the study of doping limits (r²SCAN, against HSE06's band edges) run on PbAs2O6 (space group P-31m) finished: p-type doping limit above the valence-band top = 0.61 eV, n-type doping limit below the conduction-band bottom = 1.03 eV
r²SCAN run on AlTa2TiB4 (space group P63/mmc) finished: shear modulus = 179 GPa, Young's modulus = 428 GPa
HSE run on BaI2 (space group P42/mnm) finished: theoretical band gap = 4.9 eV
r²SCAN run on ZnP2Cl (space group P21/c) finished: formation energy = -0.6 eV/atom
HSE run on distrontium stannate (Sr2SnO4) (space group P42/ncm) finished: theoretical band gap = 4.6 eV; vs experiment: Sr2SnO4 (Cmce): optical gap 4.6 eV (roughly, at an unstated temperature, by optical absorption)
r²SCAN+U run on MnTi4O10 (space group I41/a) finished: bulk modulus = 192 GPa
HSE06+D3 run on In2NH2S2F (space group C2/m) finished: theoretical band gap = 1.9 eV
r²SCAN+rVV10 run on Na2ThI4Cl2 (space group P42/mnm) finished: net magnetic moment = 0.0 μB/atom
r²SCAN+rVV10 run on Be4HgTe5(3 1 2) surface (space group I-4) finished: surface energy = 0.5 J/m2
HSE run on AlIn2Cs3Te6 (space group I4/mcm) finished: theoretical least direct gap = 2.13 eV, theoretical band gap with spin-orbit coupling = 1.80 eV
r²SCAN run on diiron phosphide (Fe2P) (space group P-62m), (11-21) facet (remark: on the first side of (11−21), nearest to Fe) finished: barrier to splitting adsorbed H2O in r2SCAN = 0.96 eV, barrier to splitting gaseous H2O in r2SCAN = 0.42 eV, energy of H2O's fragments side by side in r2SCAN = -0.72 eV, transition-state energy for splitting H2O in r2SCAN = 0.42 eV
r²SCAN run on Ni3Ga2GeSi3 (space group P3m1), (11-20) surface, no spin finished: surface energy = 1.2 J/m2
r²SCAN run on Ga2PtPd (space group Fm-3m) finished: bulk modulus = 173 GPa
r²SCAN run on InYBa2O5(2 1 1) surface (space group Ima2) finished: surface energy = 1.0 J/m2
r²SCAN run on Hf3ZrC3N (space group P63mc) finished: net magnetic moment = 0.0 μB/atom
r²SCAN run on Cd2Sr2P2Se (space group R-3m) finished: formation energy = -1.2 eV/atom
the study of doping limits (r²SCAN, against HSE06's band edges) run on TaCu3Ca2O6 (space group C2/m) finished: p-type doping limit above the valence-band top = -0.23 eV, n-type doping limit below the conduction-band bottom = 1.38 eV
r²SCAN run on NdRhO3 (space group Cmcm) finished: density = 8.23 g/cm³, energy above competing phases = 45 meV/atom
r²SCAN+rVV10 run on Ba3(O2)4 (space group Cmmm) finished: theoretical band gap = 0.3 eV
r²SCAN+U+rVV10 run on Mn3O8Te2 (space group C2/c) finished: formation energy = -1.6 eV/atom
G₀W₀@r²SCAN run on Al4SiC4 (space group Pnma), start: r²SCAN finished: least direct gap by G0W0 from r2SCAN = 2.36 eV, excess of the least direct gap over the band gap by G0W0 from r2SCAN = 0.03 eV; vs experiment: Al4SiC4 (hexagonal wurtzite-type Al4SiC4, P63mc): smallest direct gap 3.2 eV (phase modulated spectroscopic ellipsometry)
HSE run on Li3NbSe4 (space group Pna21) finished: theoretical least direct gap = 2.74 eV, theoretical band gap with spin-orbit coupling = 2.59 eV
a search for hops corrected in HSE06 (with a learned potential, which alone relaxed some or all structures) run on beta-iron sesquioxide, ion: O, by: vacancy, directions: 1 finished: migration barrier for O by vacancies along the easiest path, by HSE06 = 0.76 eV
r²SCAN run on Sn2CoPr(1 0 1) surface (space group P21/m) finished: work function = 3.4 eV
r²SCAN+rVV10 run on Ba3SrAg8Si4S16 (space group F222) finished: formation energy = -1.1 eV/atom
r²SCANh run on WV7Ta7ZrO40 (space group P1) finished: net magnetic moment = 0.0 μB/atom
r²SCAN+rVV10 run on SnMgAg2O4(1 1 -1) surface (space group C2/c) finished: surface energy = 1.1 J/m2
r²SCAN+rVV10 run on Sc18Cs2S21 (space group P-62m) finished: formation energy = -2.1 eV/atom
r²SCAN+U run on Mn2InSbO6 (space group P-1), elements: metals finished: energy of the cheapest swap of two unlike atoms = 0.06 eV
r²SCAN run on La3Y2Hf5N10 (space group R-3m) finished: density = 9.83 g/cm³, energy above competing phases = -12 meV/atom, cohesive energy = 6.86 eV/atom, states at Fermi level = 0.24 per eV per atom
r²SCAN+rVV10 run on MgCd3S4 (space group Pmn21) finished: density = 4.18 g/cm³, energy above competing phases = 12 meV/atom, cohesive energy = 3.26 eV/atom
r²SCAN run on cubic perovskite HgCsF3 finished: binding energy of a hydrogen-like donor = 63.59 meV, orbital radius of a hydrogen-like donor = 10.4 Å, static permittivity that screens a point charge = 11.8